Calculated properties

Compound  Symmetry  Theory  Remark  Mean atomic volume [A^3/atom]  experiment
C  P6/mmm  rev-vdW-DF2  -  9.3  C (Fd-3m): volume 5.67 Å³/atom (293 K, diffraction)
Sr3Cu2Ga7  C2/m  r2SCAN+rVV10  -  19.8  -
Ni3Cu5  Fmmm  PET-OMat-S (machine-learned potential)  -  11.3  -
SrCa3Pt2Cu2Al8  Cm  DFT (PBEsol)  -  19.6  -
La4H8BrCl3  Pm  HSE06+D3  -  17.8  -
Sn2GeSe3  P3m1  HSE06 hybrid DFT  -  26.2  -
La6As2SbBiP2  C2/m  DFT (PBEsol)  -  29.9  -
Ga3BNP3  Cm  MACE-MPA-0 (machine-learned potential)  -  15.9  -
CsClF6  R-3  HSE06 hybrid DFT  -  18.6  -
Pd2Cu2Sn  C2/m  r2SCAN meta-GGA  -  14.8  -
CuGa2S3I  P1  DFT (PBEsol)  doubtful: it relaxed to a cell whose proportions differ from the given one's by over 8%  22.2  -
hexagonal VB2  -  r2SCAN meta-GGA  -  7.8  volume 7.82 Å³/atom (diffraction)